Computed values

At the r2SCAN level, jeppeite (K2Ti6O13) (C2/m) shows a cell volume per atom of 12.8 Å³/atom. As measured, it has a volume of 12.73 Å³/atom (diffraction).

According to BEEF-vdW, body-centered cubic Rb has a cell volume per atom of 94.0 Å³/atom. As measured, it has a volume of 88.37 Å³/atom (77 K, diffraction).